{"compound": "NaAuBr₂", "space_group": "R3̄m", "method": "SCAN", "remark": "doubtful: it includes the strain energy of another functional's geometry", "formation enthalpy [eV/atom]": -0.8}
{"compound": "h-BN", "space_group": "P63/mmc", "system": "at 1 GPa", "method": "rev-vdW-DF2", "relative change in volume ΔV/V_0 [%]": -2.591}
{"compound": "AlB₃P₄", "space_group": "Pmm2", "method": "GFN1-xTB (tight binding)", "V/N [A^3/atom]": 19}
{"compound": "LiAgO2", "space_group": "C2/m", "system": "at 10 GPa", "method": "CHGNet 0.3.0 (machine-learned potential)", "V/N [A^3/atom]": 10}
{"compound": "Y₂ScAlO₆", "space_group": "P6̄m2", "system": "P = 6 GPa", "method": "PBE", "theoretical direct band gap [eV]": 3.189}
{"compound": "NbWSi₄", "space_group": "F222", "method": "PET-OMat-S (machine-learned potential)", "wavenumber of the lowest-lying optical phonon at the Brillouin zone centre (negative if imaginary) [cm^-1]": 166.3}
{"compound": "Sr₂WMoO₆", "space_group": "Fm3̄m", "method": "LDA+U", "magnetization M [μB/atom]": 0.2}
{"compound": "Ir₂NbVO₈", "space_group": "Pmmm", "method": "SevenNet-0 (machine-learned potential)", "V/N [A^3/atom]": 11}
{"compound": "Ag₂PdO₂", "space_group": "Immm", "method": "RPBE", "theoretical E_g [eV]": 0.0}
{"compound": "4H-Ge", "space_group": "P6₃/mmc", "system": "-2.4% equibiaxial strain in (0001)", "method": "Tersoff (force field)", "wavenumber of the lowest-lying optical phonon at the Brillouin zone centre (negative if imaginary) [cm^-1]": 78.50}
{"compound": "Ga₂SeS", "space_group": "P3m1", "method": "PBE+D3(BJ)", "unit-cell parameter a [angstrom]": 3.687, "lattice constant c [angstrom]": 15.61, "theoretical density [g/cc]": 4.527, "⟨d_NN⟩ [angstrom]": 2.411}
{"compound": "wurtzite MgSe", "method": "GW (G0W0@PBE)", "theoretical E_g [eV]": 4.0, "experimental value": "MgSe (zinc blende, F-43m): band gap = 4.05 eV (300 K)"}
{"compound": "Janus SnSSe", "space_group": "P3m1", "system": "uniaxial ε_[112̄0] = +3.6%, ε_⊥ = 0", "method": "PBEsol+D3", "m_e* [m_0]": 0.30}
{"compound": "CaCN₂", "space_group": "R3̄m", "system": "-1.2% uniaxial strain parallel to [112̄0]", "method": "HSE06@PBE", "theoretical E_g [eV]": 4.8}
{"compound": "Cu6TaNbSe8", "space_group": "P-42m", "method": "PBEsol", "directional harmonic mean hole mass ⟨1/m_h*⟩⁻¹ [m_0]": 0.584}
{"compound": "YPb₂", "space_group": "Cmce", "method": "PBEsol", "mean density of states in a window of roughly ±0.4 eV centred on E_F [states/eV per atom]": 0.667}
{"compound": "WZ InP", "system": "+2% uniaxial strain parallel to [0001]", "method": "GFN1-xTB (tight binding)", "V/N [A^3/atom]": 27, "experimental value": "unstrained InP (F-43m): volume = 25.27 Å³/atom (diffraction)"}
{"compound": "BaAu₂", "space_group": "P6/mmm", "method": "PBEsol", "wavenumber of the lowest-lying optical phonon at the Brillouin zone centre (negative if imaginary) [cm^-1]": 50.09}
{"compound": "chalcopyrite LiInTe₂", "space_group": "I4̄2d", "system": "+3% equibiaxial strain in (001)", "method": "PBEsol", "total energy per atom referenced to zero strain [meV per atom]": 4.483, "average in-plane stress (tensile positive) [GPa]": 0.648}
{"compound": "Hf2N", "space_group": "P42/mnm", "system": "+3.6% biaxial strain in the (001) plane, other dimensions held", "method": "PBEsol", "⟨d_NN⟩ [angstrom]": 2.245, "smallest first-neighbour distance of hafnium [angstrom]": 2.245, "distance from Hf to its farthest first-shell neighbor [angstrom]": 2.310}
{"compound": "Cs3RbF4", "space_group": "Cmmm", "system": "-0.75% uniaxial strain along [100]", "method": "LDA", "theoretical direct band gap [eV]": 4.912}
{"compound": "scheelite SrWO₄", "space_group": "I4₁/a", "system": "P = 7.5 GPa", "method": "HSE06@PBE", "theoretical E_g [eV]": 6.3}
{"compound": "Heusler Ni₂MnSn", "method": "PBEsol", "mean density of states in a window of roughly ±0.2 eV centred on E_F [states/eV per atom]": 0.662, "⟨v_F⟩ [10⁵ m/s]": 4.382, "spin polarization P close to the Fermi level [%]": -27.64, "maximum local spin moment [Bohr magnetons]": 3.360}
{"compound": "YIn₃N₄", "space_group": "C2/m", "method": "PBEsol", "remark": "doubtful: the gap is so narrow that the bands may be inverted", "m_e* [m_0]": 0.07}
{"compound": "YScInN₃", "space_group": "P3m1", "method": "r2SCAN", "m_e* [m_0]": 0.49}
{"compound": "Cs₂IBr", "space_group": "Fm3̄m", "system": "+0.8% equibiaxial strain in (001)", "method": "PBEsol", "theoretical density [g/cc]": 4.570, "⟨d_NN⟩ [angstrom]": 3.821, "smallest first-neighbour distance of iodine [angstrom]": 3.821, "distance from I to its farthest first-shell neighbor [angstrom]": 3.821, "strain perpendicular to the (001) plane [%]": -0.423}
{"compound": "Ta₂O₅", "space_group": "Cmmm", "system": "+3% uniaxial strain parallel to [001]", "method": "PBE", "V/N [A^3/atom]": 15, "experimental value": "unstrained Ta2O5 (Pmmm): volume = 12.73 Å³/atom (diffraction)"}
{"compound": "HfTiN₂", "space_group": "P4/mmm", "method": "PBEsol", "compression modulus [GPa]": 285}
{"compound": "Au₃In₂", "space_group": "P3̄m1", "method": "r2SCAN", "mean density of states in a window of roughly ±0.2 eV centred on E_F [states/eV per atom]": 0.262}
{"compound": "Mo₄S₅SeTe₂", "space_group": "P3m1", "system": "-4.5% (0001) biaxial strain, out-of-plane dimension fixed", "method": "SCAN", "remark": "doubtful: so small a gap may close between the k-points", "theoretical E_g [eV]": 0.0}
{"compound": "Al3As2P", "space_group": "P3m1", "method": "GFN1-xTB (tight binding)", "V/N [A^3/atom]": 22}
{"compound": "AgCuO", "space_group": "Cmme", "method": "GW (G0W0@PBE)", "theoretical E_g [eV]": 0.9}